half-Heusler ScAuSn in F-43m / r²SCAN / crystal density: 8.847 g/cm^3 / mean NN distance: 2.801 Å / unit cell dimension a: 6.469 Å / Sc-site bond length averaged over the 4 nearest neighbours: 2.801 Å [experimental value: a = 6.419 Å (X-ray diffraction)]
Hf$_4$Ge$_3$Sn in R3m, rhombohedral / PBE / crystal density: 10.21 g/cm^3 / mean NN distance: 2.735 Å / unit cell dimension a: 3.849 Å / lattice parameter c: 39.97 Å / Hf-site bond length averaged over the 4 nearest neighbours: 2.744 Å
Cd$_2$ZnSe$_3$ in P3m1, trigonal / PBEsol / crystal density: 5.561 g/cm^3 / mean NN distance: 2.538 Å / unit cell dimension a: 4.190 Å / lattice parameter c: 10.35 Å / Se-site bond length averaged over the 4 nearest neighbours: 2.576 Å
Cu$_2$CdSnO$_4$ in P$\bar{3}$1m, trigonal / PBEsol / crystal density: 6.358 g/cm^3 / mean NN distance: 1.904 Å / unit cell dimension a: 5.758 Å / lattice parameter c: 11.52 Å
Pb2ZnI6 in P3m1 / PBE+D3(BJ) / crystal density: 6.092 g/cm^3 / mean NN distance: 3.113 Å / unit cell dimension a: 4.310 Å / Zn-site bond length averaged over the 6 nearest neighbours: 2.925 Å
SnPt$_2$Se$_6$ in P$\bar{3}$m1, trigonal / PBE+D3(BJ) / crystal density: 8.379 g/cm^3 / mean NN distance: 2.594 Å / unit cell dimension a: 3.796 Å / lattice parameter c: 15.61 Å / Se-site bond length averaged over the 3 nearest neighbours: 2.595 Å
GaB3N2Sb2 in Pmm2 / rVV10 / crystal density: 4.843 g/cm^3 / mean NN distance: 1.711 Å / unit cell dimension a: 3.442 Å / length of lattice vector b: 6.282 Å / lattice parameter c: 5.925 Å / average distance from the Sb site to the atoms in its nearest-neighbour shell: 2.214 Å
V$_6$BiN$_2$ in P312, trigonal / LDA / crystal density: 7.660 g/cm^3 / mean NN distance: 2.060 Å / unit cell dimension a: 5.513 Å / lattice parameter c: 4.469 Å / Bi-site bond length averaged over the 6 nearest neighbours: 2.592 Å
NbSi in Cmmm, orthorhombic / LDA / crystal density: 6.602 g/cm^3 / mean NN distance: 2.572 Å / unit cell dimension a: 3.495 Å / length of lattice vector b: 4.615 Å / lattice parameter c: 3.774 Å / Nb-site bond length averaged over the 12 nearest neighbours: 2.816 Å
CsSrI$_3$ in P1, triclinic / PBE / crystal density: 3.634 g/cm^3 / mean NN distance: 3.411 Å / unit cell dimension a: 6.494 Å / length of lattice vector b: 6.497 Å / lattice parameter c: 6.513 Å / I-site bond length averaged over the 2 nearest neighbours: 3.253 Å [experimental value: CsSrI3 (Cmcm): density 4.25 g/cm³ (single crystal, Eu-doped)]
Rb$_2$AgInBr$_6$ in Fm$\bar{3}$m, cubic, biaxial ε$_∥$ = +2.4%, (001) plane / PBEsol / crystal density: 4.395 g/cm^3 / mean NN distance: 2.912 Å / shortest Br nearest-neighbour distance: 2.641 Å / longest center-to-vertex distance in the Br coordination polyhedron: 2.861 Å / perpendicular strain ε$_⊥$ along the (001) normal: -1.688 %
ZrVC$_2$ in R$\bar{3}$m, rhombohedral / r²SCAN / crystal density: 6.335 g/cm^3 / mean NN distance: 2.181 Å / unit cell dimension a: 3.138 Å / lattice parameter c: 15.32 Å / V-site bond length averaged over the 6 nearest neighbours: 2.142 Å
Cd$_5$SSe$_4$ in R$\bar{3}$m, rhombohedral / PBEsol / crystal density: 6.905 g/cm^3 / mean NN distance: 2.788 Å / unit cell dimension a: 3.952 Å / lattice parameter c: 48.55 Å / Cd-site bond length averaged over the 6 nearest neighbours: 2.797 Å
CoNi$_2$Pt in P2/m, monoclinic / PBEsol / crystal density: 13.10 g/cm^3 / mean NN distance: 2.542 Å / unit cell dimension a: 4.371 Å / length of lattice vector b: 2.598 Å / lattice parameter c: 4.387 Å / cell angle beta (conventional cell): 109.0 degrees
B2 MnNi in Pm$\bar{3}$m, cubic, biaxial ε$_∥$ = +2.4%, (110) plane / PBE (remark: not the ground state) / crystal density: 7.552 g/cm^3 / mean NN distance: 2.497 Å / shortest Ni nearest-neighbour distance: 2.497 Å / longest center-to-vertex distance in the Ni coordination polyhedron: 2.568 Å / perpendicular strain ε$_⊥$ along the (110) normal: -1.900 %
Ga$_3$P$_2$As in P$\bar{3}$m1, trigonal / r²SCAN / crystal density: 5.481 g/cm^3 / mean NN distance: 2.555 Å / unit cell dimension a: 3.648 Å / lattice parameter c: 9.095 Å / Ga-site bond length averaged over the 6 nearest neighbours: 2.597 Å
maslovite (PtBiTe), biaxial ε$_∥$ = +0.5%, (001) plane / PBE / crystal density: 11.33 g/cm^3 / mean NN distance: 2.788 Å / shortest Bi nearest-neighbour distance: 2.826 Å / longest center-to-vertex distance in the Bi coordination polyhedron: 3.024 Å / perpendicular strain ε$_⊥$ along the (001) normal: -0.429 % [experimental value: unstrained PtBiTe (maslovite, Pa-3): density 11.81 g/cm³ (calculated from X-ray cell)]
YFe$_3$GaBi in P$\bar{6}$m2, hexagonal / PBEsol (remark: not the ground state) / crystal density: 8.720 g/cm^3 / mean NN distance: 2.578 Å / unit cell dimension a: 5.380 Å / lattice parameter c: 4.065 Å / Fe-site bond length averaged over the 8 nearest neighbours: 2.626 Å
In$_2$Al$_2$As$_3$P in Pm, monoclinic / r²SCAN / crystal density: 4.516 g/cm^3 / mean NN distance: 2.469 Å / unit cell dimension a: 5.820 Å / length of lattice vector b: 4.116 Å / lattice parameter c: 8.278 Å / cell angle beta (conventional cell): 90.11 degrees
C15 NbCr2 in Fd-3m, -1.2% biaxial strain in the (001) plane / PBEsol / crystal density: 8.150 g/cm^3 / mean NN distance: 2.540 Å / shortest Nb nearest-neighbour distance: 2.820 Å / longest center-to-vertex distance in the Nb coordination polyhedron: 2.965 Å / perpendicular strain ε$_⊥$ along the (001) normal: 1.481 % [experimental value: unstrained NbCr2 (Fd-3m): density 7.76 g/cm³]
GaBAsSb in Pmm2, orthorhombic / PBE / crystal density: 5.458 g/cm^3 / mean NN distance: 2.309 Å / unit cell dimension a: 3.833 Å / length of lattice vector b: 3.886 Å / lattice parameter c: 5.662 Å / B-site bond length averaged over the 4 nearest neighbours: 2.279 Å
Al$_2$InGaO$_6$ in P$\bar{6}$m2, hexagonal / PBEsol / crystal density: 5.104 g/cm^3 / mean NN distance: 1.974 Å / unit cell dimension a: 3.251 Å / lattice parameter c: 11.89 Å / Al-site bond length averaged over the 6 nearest neighbours: 2.070 Å
Ag$_4$As$_4$Se$_7$S in R3m, rhombohedral / PBEsol / crystal density: 6.761 g/cm^3 / mean NN distance: 2.682 Å / unit cell dimension a: 7.693 Å / lattice parameter c: 18.92 Å / As-site bond length averaged over the 6 nearest neighbours: 2.693 Å
Hf$_2$CoPd$_2$Si$_4$ in Imm2, orthorhombic / PBE / crystal density: 8.055 g/cm^3 / mean NN distance: 2.442 Å / unit cell dimension a: 3.841 Å / length of lattice vector b: 6.778 Å / lattice parameter c: 11.73 Å / average distance from the Pd site to the atoms in its nearest-neighbour shell: 2.675 Å